Computed values

According to hybrid DFT (HSE06), the (110) surface of TiVO4 [Pmma] (6.6 Å film) (remark: doubtful) has a calculated band gap of 0.70 eV.

At the DFT (PBEsol) level, the (100) facet of Sc₂RuZn₄ [P4/nmm] (16.7 Å film) shows a surface energy per unit area of 1.66 J m-2.

According to DFT (PBEsol), La₂GdAl₃F₁₈ [Immm] has a net spin moment of 0.29 Bohr magnetons per atom.

At the HISS+SOC level, iron disilicide [Cmce] shows a calculated largest Eg near the Fermi energy of 2.019 eV and a calculated E_LUMO − E_HOMO of 2.019 eV. Experiment gives FeSi2 (Cmce) a band gap of 0.85 eV (β, direct, approximate).

According to DFT (PBEsol), Au substituting for Cu (site 3 of 3) in Ca2Cu4AlGe3 [C222] (1 in 12) has a DOS near EF (about ±0.4 eV) of 0.382 states/eV per atom.

At the hybrid DFT (HSE06) level, Cu-site Sc (site 2 of 2) in Cu₃Nb₂O₈ [P1̄] (8.33% Sc) (remark: not the ground state; doubtful) shows a calculated largest Eg near the Fermi energy of 1.733 eV. When Cu3Nb2O8 (P-1) is measured, the band gap is 2.5 eV (film, 145 nm, 295 K, UV-vis absorption edge).

According to MACE-MPA-0 (machine-learned potential), Co substituting for Pt in Pt4Cu3Al [C2/m] (1 in 16) has a substitution energy E_sub of 1.05 eV.

At the DFT (r2SCAN) level, Mn substituting for Ru (next to 8 Al, 1 Ni and 5 Ru) in TaRu3Ni3Al5 [P4mm] (1 in 12) shows a DOS near EF (about ±0.4 eV) of 0.491 states/eV per atom, a spin polarization P close to the Fermi level of -1.35 %, a net spin magnetization integrated over the cell of 3.342 Bohr magnetons and a maximum local spin moment of 3.234 Bohr magnetons.

According to DFT-LDA, the (110) facet of MnNiSn [F4̄3m] (6.1 Å film) has a net spin moment of 1.43 Bohr magnetons per atom.

At the DFT (r2SCAN) level, a neutral O interstitial in TlNiGaF6 [P312] (27-atom cell, from the pure elements) shows a defect formation enthalpy ΔHf of 2.20 eV.

According to SCAN+rVV10, the (100) surface of ZrPd2Au [I4/mmm] (4.0 Å film) (remark: doubtful: it includes the strain energy of another functional's geometry) has a surface energy per unit area of 2.20 J m-2.

At the DFT (r2SCAN) level, neutral antisite Y on the Cu sublattice in YNiCu [Pmma] (24-atom cell, from the pure elements) shows a defect formation enthalpy ΔHf of 1.45 eV.